{"compound": "MnS2O7", "space_group": "C2", "system": "pH: 7", "method": "a Pourbaix diagram (r2SCAN+rVV10, with tabulated energies of ions and oxides)", "Gibbs free energy relative to the stable Pourbaix phases at 0.6 V and pH 7 [eV/atom]": 0.31, "dissolved plus gaseous atom fraction on an O- and H-free basis (pH = 7, E = 0.6 V) [%]": 100, "volume ratio of oxygen-containing solid products to the parent phase at pH 7 and 0.6 V": 0.0}